Simulation summary

formula  space group  system  functional  result  expt.
AlAu3  No. 59  -  r2SCAN  shear modulus of elasticity 20 GPa; modulus of elasticity 57 GPa  -
CoFeS4  P21/c  -  r2SCAN  shear modulus of elasticity 98 GPa; modulus of elasticity 235 GPa  -
ordered Hf0.5Ti0.5W2  No. 216  -  r2SCAN  shear modulus of elasticity 99 GPa; modulus of elasticity 259 GPa  -
Hf2O6Ti  No. 60  -  r²SCAN+rVV10  orientation-averaged dn/dp 1.62 10⁻³ per GPa; maximum stress-optic coefficient 12.48 per TPa; maximum M2 (longitudinal acoustic mode) 1.67 10⁻¹⁵ s³/kg; highest value of the Brillouin figure n⁷p²/(ρv) 52.0 10⁻⁹ m² s/kg  -
AgInMg2S4  No. 8  -  HSE06  magnetic moment 0.00 μB/atom  -
Ga2InNi3(10-10) slab  No. 191  without spin polarization  r2SCAN  surface energy per unit area 1.52 J m-2  -
B2BaGa2O7  No. 63  -  r2SCAN  phononic thermal conductivity κph parallel to the crystallographic a axis at 300 K from the BTE at the r2SCAN level 3.50 W/mK; lattice contribution to the thermal conductivity along b at 300 K (Boltzmann transport, r2SCAN meta-GGA) 4.17 W/mK; c-axis lattice thermal conductivity at 300 K from the Boltzmann transport equation with r2SCAN 4.64 W/mK; cutoff MFP giving half of the total lattice thermal conductivity at 300 K by the BTE with the r2SCAN meta-GGA 36.1 nm; average LTC at 300 K excluding isotope scattering, from r2SCAN Boltzmann transport calculations 4.14 W/mK; four-phonon scattering fraction for heat-carrying modes at 300 K from the Boltzmann transport equation with r2SCAN 15.0 %  -
Cr3B4  Immm  no spin  r2SCAN  bulk elastic modulus 315 GPa  -
ilmenite BiNaO3  -  -  strained cells' levels (r²SCAN, without spin-orbit coupling)  deformation potential constant for holes 1.6 eV  -
Ba5OS4  No. 79  -  rev-vdW-DF2  formation enthalpy -2.28 eV per atom  -
Be2ZnZr2  No. 65  -  r2SCAN  magnetic moment 0.00 μB/atom  -
NaSbZn  No. 129  -  r2SCAN  shear modulus of elasticity 15 GPa; modulus of elasticity 40 GPa  -
AgGaSSe  No. 9  -  r²SCAN's bands fitted to HSE06's (with spin-orbit coupling)  E_CBM − E_VBM of the bands used (HSE06+SOC) 1.76 eV  -
ordered Mg0.5Cd0.5Te  No. 115  -  Boltzmann equation in r²SCAN  fraction of the phonon thermal conductivity carried by interband tunneling at 300 K (r2SCAN BTE) 0.72 %; lattice thermal conductivity anisotropy ratio κ_max/κ_min at 300 K (BTE, r2SCAN) 1.16; smallest eigenvalue of the κL tensor at 300 K (r2SCAN-BTE) 5.38 W/mK; mean relative phonon linewidth at 300 K (BTE, r2SCAN) 1.18 %; directionally averaged lattice contribution to the thermal conductivity at 300 K (DFT, r2SCAN) 5.9 W/mK  -
triclinic CuWO4  P-1  -  r²SCAN+U, with HSE06's ε∞  highest Γ-point phonon frequency including LO–TO splitting 954 cm⁻¹; maximum refractive index n over all polarization directions 2.31  -
NbW2Mo8  C2/m  (111) surface  r2SCAN  surface energy per unit area 3.34 J m-2  -
ScGaN2  Pmc21  -  PBEsol, with the gap widened to HSE06's  optical dielectric constant ε∞ with the gap opened to match HSE06 5.6; static relative permittivity εr with the bandgap opened to match HSE06 12.3  -
Ca2Pd3(001) slab  No. 71  -  r²SCAN+rVV10  surface energy per unit area 1.08 J m-2  -
ZrCuSiAs-type AsLaOZn  -  -  r2SCAN  ρ_calc 6.44 g/cc; decomposition energy (negative if stable) -132 meV per atom; cohesive energy 4.86 eV per atom  -
Pb3S4Sr  No. 166  -  r2SCAN  ε_elec from r2SCAN 9.12  -
NaO7V3  No. 59  -  r²SCAN+U  average volume per atom 12.5 Å3/atom  -
Y3Te2  R-3m  start: r²SCAN  G₀W₀@r²SCAN  G0W0 electron lifetime at 2 eV 3.9 fs; single-shot GW inelastic MFP of excited electrons at 2 eV 1.23 nm; inelastic lifetime τ of 2 eV holes in the G0W0 approximation 1.3 fs; inelastic scattering length of holes at 2 eV in the G0W0 approximation 0.3 nm; single-shot GW inelastic MFP of excited electrons at 5 eV 0.5 nm  -
CuIn5S8 thiospinel  -  -  DD-r²SCANH with spin-orbit coupling  theoretical electronic band gap 1.22 eV  CuIn5S8 (alloy, Fd-3m): band gap 1.5 eV (optical gap)
Sc5SiTe4  No. 166  -  r²SCAN+rVV10  bulk elastic modulus 72 GPa  -